Q: What does DFT-r2SCAN give for alpha-nickel monosulfide (space group No. 194)?
A: The average volume per atom is 14.1 Å3/atom.
Experimentally, it has a volume of 13.71 Å³/atom (300 K, diffraction).

Task: estimate the DFT-r2SCAN result for Ni3VW2O12 (space group No. 13).
Answer: net magnetic moment μ 0.28 μ_B/atom

Task: estimate the DFT-r2SCAN result for LiIr2Si2 (space group I4/mmm).
Answer: crystallographic density Dx 9.50 g/cm^3, energy relative to the most stable decomposition products 17 meV/atom, energy of cohesion 5.72 eV atom⁻¹ and density of states at the Fermi level 0.42 per eV per atom

Q: What does DFT-r2SCAN give for CsSc10Te12 (space group No. 11)?
A: The rigidity modulus is 17 GPa and the Young's modulus is 44 GPa.

Task: estimate the DFT-r2SCAN result for the (001) face of Zr3Si4SbSe (space group No. 38) (remark: on the first side of (001), next to Se and Zr).
Answer: Ea(H2(g) dissociative adsorption, r2SCAN) 1.93 eV, ETS for H2 dissociation in r2SCAN 1.93 eV and adsorption energy ΔE_ads of H2 dissociated into neighboring fragments, calculated with r2SCAN 1.66 eV

Q: What does r2SCAN+rVV10 give for the (0001) face of NaLaTe2 (space group No. 166) (remark: about 1.2 eV more on a face of like energy)?
A: The semi-local DFT ionization potential (IP) is 3.88 eV and the EA (semi-local DFT) is 2.12 eV.

Q: What does DFT-r2SCAN give for the (100) face of Cr2WMo2O12 (space group No. 60)?
A: The IP is 7.17 eV.

Task: estimate the DFT-r2SCAN result for HfFeAl (space group No. 63).
Answer: rms group velocity of electrons at the Fermi energy 3.13 10⁵ m/s, plasma frequency ωp along a 3.23 eV, b-axis plasma frequency 3.05 eV and plasma frequency ωp along c 2.64 eV

Q: What does DFT-r2SCAN give for the (10-11) face of TiTcGe (space group No. 189)?
A: The surface formation energy is 2.30 J/m^2.

Q: What does r2SCAN+U+rVV10 give for CoCr3Cl12 (space group R-3) (remark: the magnetic order is undecided)?
A: The net magnetic moment μ is 0.56 μ_B/atom.

Q: What does DFT-HSE06 give for Cd3TeSe2 (space group No. 43)?
A: The computed band gap Eg is 1.44 eV.

Q: What does DFT-r2SCAN give for TiCoNi13Zn8GaAl6 (space group No. 38)?
A: The formation energy is -0.42 eV atom⁻¹.

Task: estimate the HSE06+D3 result for CaCdIn(OH)S3 (space group No. 160).
Answer: average volume per atom 17.5 Å3/atom

Task: estimate the DFT-r2SCAN result for Sc2Al2C3 (space group No. 166).
Answer: rigidity modulus 127 GPa and Young's modulus 302 GPa

Task: estimate the r2SCAN+rVV10 result for the (113) face of L10 silver antimony telluride.
Answer: surface formation energy 0.43 J/m^2

Q: What does DFT-r2SCAN give for the (111) face of YIrCuIn (space group No. 216)?
A: The surface formation energy is 1.23 J/m^2.

Task: estimate the DFT-r2SCAN result for the (001) surface of Nb5C4H (space group I4/m).
Answer: surface formation energy 1.73 J/m^2

Task: estimate the r2SCAN+U result for Ca8Ni15SiO24(O2)8 (space group No. 8).
Answer: rigidity modulus 33 GPa and Young's modulus 88 GPa

Task: estimate the r2SCAN+rVV10 result for RbPbCl3 (space group Pnma).
Answer: rigidity modulus 7 GPa and Young's modulus 20 GPa

Q: What does DFT-r2SCAN give for Sr7Sn23Sb2O32 (space group No. 1)?
A: The computed band gap Eg is 0.69 eV.

Q: What does DFT-r2SCAN give for Li3AcAs2 (space group No. 164)?
A: The average volume per atom is 20.6 Å3/atom.

Q: What does DFT-r2SCAN give for CaMg2Te3 (space group No. 194)?
A: The net magnetic moment μ is 0.00 μ_B/atom.

Task: estimate the DFT-HSE06 result for Sr11Si4O19 (space group No. 119).
Answer: computed band gap Eg 3.77 eV

Q: What does r2SCAN+rVV10 give for Ba2SrIn2Se6 (space group C2/m)?
A: The computed band gap Eg is 1.68 eV.